First-principles data

Formula, Symmetry, System, Theory, Remark, Result, experiment
MnNi4Ge6, "I-42m, tetragonal", -, r2SCAN meta-GGA, -, total magnetic moment per atom 0.40 Bohr magnetons per atom, -
Nb2VNi, "Ama2, orthorhombic", "ε = +1.6% along [010], all other strain components zero", r2SCAN meta-GGA, -, electronic density of states near the Fermi level (within about 0.2 eV) 1.301 states/eV per atom; ΔE vs. the undeformed cell 3.647 meV per atom; uniaxial stress (tension positive) 4.674 GPa, -
GaAl3P3Bi, "R3m, rhombohedral", -, GFN1-xTB (tight binding), -, lowest zone-center optical phonon frequency (negative if imaginary) 60.19 cm^-1, -
Cs2CuH4, I4/mmm, -, DFT-LDA, doubtful: the smearing may have much effect on the result, total magnetic moment per atom 0.00 Bohr magnetons per atom, -
LaPb2BiO6, R-3, -, DFT (PBEsol), -, mean atomic volume 16.4 Å³ per atom, -
SrCuInS3, Cmcm, -, MACE-MPA-0+D3(BJ) (machine-learned potential), without LO-TO splitting, highest Γ-point phonon frequency 284 cm^-1, -
hexaindium heptasulfide, "P2_1/m, monoclinic", (001) in-plane biaxial strain of -1.5%, r2SCAN meta-GGA, -, computed energy band gap 0.45 eV, "unstrained In6S7 (P21/m): band gap = 0.64 eV (single crystal, electrical conductivity and Hall coefficient against temperature)"
ordered Fe2Ga0.5Al2.5, "P4/mmm, tetragonal", "AFM, alternating (110) planes", DFT (PBEsol), -, mean atomic volume 12.2 Å³ per atom, -
Al3B3N5As, "Cm, monoclinic", -, DFT-LDA, -, formation energy from the elements -0.77 eV atom⁻¹, -
ordered In0.6Ga0.4P, "C2, monoclinic", -, SevenNet-l3i5 (machine-learned potential), -, formation energy from the elements -0.30 eV atom⁻¹, -
V3Pd7, "C2/m, monoclinic", ferromagnetically ordered, r2SCAN meta-GGA, -, electronic density of states near the Fermi level (within about 0.4 eV) 0.912 states/eV per atom; degree of spin polarisation around E_F 57.60 %; highest spin magnetic moment among all atomic sites 1.910 μ_B, -
Ge7C, "Pmm2, orthorhombic", -, MS0, doubtful: the cell isn't fully relaxed, electronic density of states near the Fermi level (within about 0.2 eV) 0.036 states/eV per atom, -